DFT-PBE run on GaPO4 (space group C2221) finished: density ρ = 3.033 g/cc, mean nearest-neighbor separation = 1.595 Å, lattice constant a = 7.128 Å, unit cell dimension b = 7.157 Å, unit-cell parameter c = 7.069 Å, minimum pair distance r_min around Ga sites = 1.840 Å [experimental value: density 3.26 g/cm³ (orthorhombic (pseudotetragonal), metastable modification, X-ray density), a = 6.988, b = 6.962, c = 6.877 Å (powder, diffraction, on the paper's own axes)]
DFT-PBEsol run on titanium palladium silicide (TiPdSi4) (space group Amm2, orthorhombic) finished: density ρ = 5.200 g/cc, mean nearest-neighbor separation = 2.528 Å, lattice constant a = 3.624 Å, unit cell dimension b = 3.672 Å, unit-cell parameter c = 12.79 Å, avg. NN distance at the Pd site (10 neighbors) = 2.671 Å
DFT-PBEsol run on cubic Laves phase Co2Ti, +3% [001] uniaxial strain finished: density ρ = 7.697 g/cc, mean nearest-neighbor separation = 2.435 Å, shortest bond length from Co to its first coordination sphere = 2.300 Å, longest Co–neighbour distance in the first coordination sphere = 2.345 Å, ⟨ε⊥⟩ = -0.895 %
DFT-PBE run on O6PbSrTiZr (space group F-43m, cubic), (001) in-plane biaxial strain of +3.6% finished: density ρ = 6.238 g/cc, mean nearest-neighbor separation = 2.183 Å, shortest bond length from Zr to its first coordination sphere = 2.062 Å, longest Zr–neighbour distance in the first coordination sphere = 2.154 Å, εzz (z normal to the (001) plane) = -2.032 %
DFT-r2SCAN run on BaBi2 intermetallic (space group Cmcm, orthorhombic) finished: density ρ = 8.142 g/cc, mean nearest-neighbor separation = 3.375 Å, lattice constant a = 5.096 Å, unit cell dimension b = 19.23 Å, unit-cell parameter c = 4.623 Å, avg. NN distance at the Ba site (12 neighbors) = 3.859 Å
DFT (LDA) run on Ag3Bi (space group P-6m2) finished: density ρ = 11.26 g/cc, mean nearest-neighbor separation = 2.843 Å, lattice constant a = 3.149 Å, unit-cell parameter c = 9.145 Å, minimum pair distance r_min around Bi sites = 3.087 Å
DFT (LDA) run on cubic aluminum antimonide, (001) in-plane biaxial strain of -1.5% finished: density ρ = 4.356 g/cc, mean nearest-neighbor separation = 2.641 Å, shortest bond length from Sb to its first coordination sphere = 2.641 Å, longest Sb–neighbour distance in the first coordination sphere = 2.641 Å, εzz (z normal to the (001) plane) = 1.504 % [experimental value: unstrained AlSb (cubic, F-43m): density 4.26 g/cm³ (298 K)]
DFT-PBEsol run on ordered CdS0.6Se0.4 (space group R3m, rhombohedral) finished: density ρ = 5.185 g/cc, mean nearest-neighbor separation = 2.555 Å, lattice constant a = 4.196 Å, unit-cell parameter c = 51.42 Å, avg. NN distance at the Cd site (4 neighbors) = 2.571 Å
DFT-PBEsol run on PbIn9 intermetallic (space group C2, monoclinic) finished: density ρ = 7.876 g/cc, mean nearest-neighbor separation = 3.150 Å, lattice constant a = 9.011 Å, unit cell dimension b = 11.10 Å, unit-cell parameter c = 5.425 Å, cell angle beta (conventional cell) = 105.4 deg
DFT-PBE run on W2CoNiSi8 (space group P2/m) finished: density ρ = 6.778 g/cc, mean nearest-neighbor separation = 2.335 Å, lattice constant a = 6.417 Å, unit cell dimension b = 3.701 Å, unit-cell parameter c = 7.632 Å, cell angle beta (conventional cell) = 106.3 deg
DFT-r2SCAN run on potassium cadmium iodide (KCdI3) (space group Pm-3m, cubic) finished: density ρ = 4.214 g/cc, mean nearest-neighbor separation = 3.217 Å, lattice constant a = 5.941 Å, avg. NN distance at the Cd site (6 neighbors) = 2.971 Å
rev-vdW-DF2 run on SeSnTe3W (space group P3m1, trigonal) finished: density ρ = 7.764 g/cc, mean nearest-neighbor separation = 2.822 Å, lattice constant a = 3.607 Å, unit-cell parameter c = 14.51 Å, avg. NN distance at the W site (6 neighbors) = 2.750 Å
DFT-r2SCAN run on vacancy-ordered double perovskite cesium hexabromostannate finished: density ρ = 4.336 g/cc, mean nearest-neighbor separation = 2.909 Å, lattice constant a = 10.98 Å, avg. NN distance at the Cs site (12 neighbors) = 3.883 Å [experimental value: a = 10.8 Å]
DFT-PBE run on FeB (space group I41/amd) finished: density ρ = 6.900 g/cc, mean nearest-neighbor separation = 1.968 Å, lattice constant a = 2.927 Å, unit-cell parameter c = 14.98 Å, minimum pair distance r_min around Fe sites = 2.139 Å [experimental value: FeB (Pnma): density 6.75 g/cm³]
DFT-PBEsol run on SeTe2Zn3 (space group P-3m1, trigonal) finished: density ρ = 6.921 g/cc, mean nearest-neighbor separation = 2.736 Å, lattice constant a = 3.881 Å, unit-cell parameter c = 9.755 Å, avg. NN distance at the Zn site (6 neighbors) = 2.770 Å
DFT-PBE run on calcium mercury silicide (Ca2Hg3Si) (space group R-3m, rhombohedral) finished: density ρ = 8.045 g/cc, mean nearest-neighbor separation = 3.117 Å, lattice constant a = 5.903 Å, unit-cell parameter c = 14.57 Å, avg. NN distance at the Si site (6 neighbors) = 2.966 Å
DFT-PBE run on rhenium molybdenum oxide (ReMoO6) (space group P6/mmm, hexagonal) finished: density ρ = 5.240 g/cc, mean nearest-neighbor separation = 1.887 Å, lattice constant a = 7.392 Å, unit-cell parameter c = 7.597 Å
DFT-PBE run on Ga2AlAs3 (space group Cm) finished: density ρ = 4.569 g/cc, mean nearest-neighbor separation = 2.483 Å, lattice constant a = 15.07 Å, unit cell dimension b = 4.053 Å, unit-cell parameter c = 9.677 Å, cell angle beta (conventional cell) = 105.8 deg
DFT-PBEsol run on TiC (space group P63mc) finished: density ρ = 4.528 g/cc, mean nearest-neighbor separation = 2.014 Å, lattice constant a = 3.139 Å, unit-cell parameter c = 41.18 Å, avg. NN distance at the Ti site (4 neighbors) = 2.085 Å [experimental value: TiC (cubic, Fm-3m): density 4.93 g/cm³ (293 K)]
DFT-PBE run on iron nickel carbide (Fe3NiC4) (space group Cm, monoclinic) finished: density ρ = 6.909 g/cc, mean nearest-neighbor separation = 1.727 Å, unit cell dimension b = 5.077 Å, unit-cell parameter c = 3.747 Å, cell angle beta (conventional cell) = 110.9 deg, average first-shell bond length around the C site = 1.875 Å
DFT-PBE run on wurtzite zinc sulfide (space group P63mc, hexagonal), from an initial WZ structure finished: density ρ = 4.008 g/cc, mean nearest-neighbor separation = 2.357 Å, lattice constant a = 3.845 Å, unit-cell parameter c = 6.306 Å, minimum pair distance r_min around Zn sites = 2.357 Å [experimental value: density 4.09 g/cm³ (wurtzite 2H, X-ray density), a = 3.823 Å (298 K, powder X-ray diffraction)]
DFT-PBE run on SSeTe2Zn4 (space group Pm, monoclinic) finished: density ρ = 5.086 g/cc, mean nearest-neighbor separation = 2.473 Å, lattice constant a = 7.216 Å, unit cell dimension b = 4.172 Å, unit-cell parameter c = 7.221 Å, cell angle beta (conventional cell) = 109.5 deg
DFT-PBEsol run on CLi2O7SiSn (space group P21/m, monoclinic) finished: density ρ = 3.340 g/cc, mean nearest-neighbor separation = 1.606 Å, lattice constant a = 5.090 Å, unit cell dimension b = 6.527 Å, unit-cell parameter c = 8.536 Å, cell angle beta (conventional cell) = 93.33 deg
DFT-PBEsol run on AsGa3NP (space group P3m1, trigonal) finished: density ρ = 5.087 g/cc, mean nearest-neighbor separation = 2.171 Å, lattice constant a = 3.687 Å, unit-cell parameter c = 9.122 Å, average first-shell bond length around the Ga site = 2.242 Å
DFT-PBE run on cadmium zinc selenide (Cd2ZnSe3) (space group I-4m2, tetragonal) finished: density ρ = 5.281 g/cc, mean nearest-neighbor separation = 2.593 Å, lattice constant a = 4.259 Å, unit-cell parameter c = 18.28 Å, avg. NN distance at the Se site (4 neighbors) = 2.620 Å
DFT-PBEsol run on rutile rhodium dioxide finished: density ρ = 7.299 g/cc, mean nearest-neighbor separation = 1.939 Å, lattice constant a = 4.465 Å, unit-cell parameter c = 3.079 Å, avg. NN distance at the Rh site (6 neighbors) = 1.955 Å [experimental value: density 7.2 g/cm³ (tetragonal, 298 K), a = 4.487, c = 3.089 Å (powder X-ray diffraction)]
DFT-PBEsol run on CoCuMo2 intermetallic (space group P4/mmm, tetragonal) finished: density ρ = 10.06 g/cc, mean nearest-neighbor separation = 2.596 Å, lattice constant a = 2.614 Å, unit-cell parameter c = 7.594 Å, avg. NN distance at the Mo site (13 neighbors) = 2.714 Å
DFT-PBEsol run on silver antimony sulfide (AgSbS2) (space group R-3, rhombohedral) finished: density ρ = 5.614 g/cc, mean nearest-neighbor separation = 2.487 Å, lattice constant a = 14.15 Å, unit-cell parameter c = 9.018 Å, avg. NN distance at the Sb site (3 neighbors) = 2.497 Å [experimental value: AgSbS2 (miargyrite, C2/c): density 5.25 g/cm³ (specific gravity of mineral)]
DFT-PBEsol run on lanthanum ruthenium scandium oxide (La2RuScO6) (space group I4/m, tetragonal) finished: density ρ = 6.933 g/cc, mean nearest-neighbor separation = 2.105 Å, lattice constant a = 5.557 Å, unit-cell parameter c = 8.064 Å, avg. NN distance at the Sc site (6 neighbors) = 2.045 Å
rev-vdW-DF2 run on MoSSe3Ti (space group P3m1, trigonal) finished: density ρ = 5.599 g/cc, mean nearest-neighbor separation = 2.509 Å, lattice constant a = 3.343 Å, unit-cell parameter c = 12.65 Å, avg. NN distance at the Ti site (6 neighbors) = 2.540 Å
DFT-PBE run on cubic perovskite lead metastannate finished: density ρ = 8.912 g/cc, mean nearest-neighbor separation = 2.228 Å, lattice constant a = 4.115 Å, avg. NN distance at the Sn site (6 neighbors) = 2.057 Å [experimental value: PbSnO3 (phase not stated): density 8.1 g/cm³]
DFT-PBE run on In2GaAlSb4 (space group Pmm2) finished: density ρ = 5.079 g/cc, mean nearest-neighbor separation = 2.753 Å